Comparing methods with experiment: volume

Dy4Ni2InGe4 (C2/m): lab: 19.69 Å³/atom (293 K, diffraction) | calculated: r2SCAN 19.62 Å³/atom; PBE 19.98 Å³/atom
C10H8CdClN3S (P-1): lab: 12.03 Å³/atom (293 K, diffraction) | calculated: r²SCAN+rVV10 11.51 Å³/atom
CsCdAsS3 (P21/c): lab: 29.41 Å³/atom (296 K, diffraction) | calculated: r²SCAN+rVV10 29.37 Å³/atom
chalcopyrite CuGaSe2: lab: 21.76 Å³/atom (293 K, diffraction) | calculated: rev-vdW-DF2 22.31 Å³/atom; revPBE+D3(BJ) 21.53 Å³/atom; LDA 20.97 Å³/atom; HSEsol 21.37 Å³/atom; PBE 22.7 Å³/atom; PBE0 22.11 Å³/atom; revPBE+D3 21.4 Å³/atom; CHGNet 0.3.0+D3(BJ) (machine-learned potential) 21.61 Å³/atom
Ba2PrNbO6 (P21/c): lab: 15.77 Å³/atom (diffraction) | calculated: r2SCAN 16.06 Å³/atom; r²SCANh 15.96 Å³/atom
γ-LiV2O5: lab: 11.66 Å³/atom (diffraction) | calculated: r²SCAN+U 11.57 Å³/atom; r2SCAN 11.7 Å³/atom; CHGNet 0.3.0 (machine-learned potential) 12.23 Å³/atom; PBEsol 11.66 Å³/atom
Pu5Si3 (I4/mcm): lab: 22.16 Å³/atom (diffraction) | calculated: PBEsol 21.08 Å³/atom; r2SCAN 23.32 Å³/atom
Ho2Ti3Si4 (P41212): lab: 17.26 Å³/atom (diffraction) | calculated: r2SCAN 17.68 Å³/atom
C2H9GeNO (Pnma): lab: 9.96 Å³/atom (153 K, diffraction) | calculated: r²SCAN+rVV10 9.28 Å³/atom
half-Heusler UPtSn: lab: 24.14 Å³/atom (diffraction) | calculated: HSE03 24.65 Å³/atom; LDA 23.12 Å³/atom; r2SCAN 24.67 Å³/atom; MACE-MPA-0 (machine-learned potential) 24.8 Å³/atom; r²SCAN+rVV10 24.35 Å³/atom; HSE06 24.63 Å³/atom; PBEsol 23.61 Å³/atom
C3H4I2O2 (P21/c): lab: 16.35 Å³/atom (130 K, diffraction) | calculated: rVV10 16 Å³/atom; r²SCAN+D3(BJ)-ATM 16.42 Å³/atom; HSE06+D3 16.95 Å³/atom; r²SCAN+D3(BJ) 16.28 Å³/atom
C8H6Br2Cl2CuN4 (P21/c): lab: 13.50 Å³/atom (130 K, diffraction) | calculated: r²SCAN+rVV10 13.15 Å³/atom
KSbP2S6 (P21): lab: 24.63 Å³/atom (293 K, diffraction) | calculated: r2SCAN 25.66 Å³/atom; r²SCAN+rVV10 24.4 Å³/atom; PBE 26.96 Å³/atom
HgCd(SeCN)4 (I-4): lab: 21.87 Å³/atom (291 K, diffraction) | calculated: r2SCAN 22.95 Å³/atom; MACE-MPA-0 (machine-learned potential) 25.62 Å³/atom; PBEsol 23.3 Å³/atom
C10H8BrNO3 (P21): lab: 10.64 Å³/atom (100 K, diffraction) | calculated: r²SCAN+rVV10 10.26 Å³/atom
Li4TeO5 (P-1): lab: 9.12 Å³/atom (diffraction) | calculated: r2SCAN 9.11 Å³/atom; PBEsol 9.157 Å³/atom; r²SCANh 9.02 Å³/atom; HSE06 9.13 Å³/atom; SevenNet-0 (machine-learned potential) 9.587 Å³/atom; MACE-MPA-0 (machine-learned potential) 9.62 Å³/atom; PBE 9.55 Å³/atom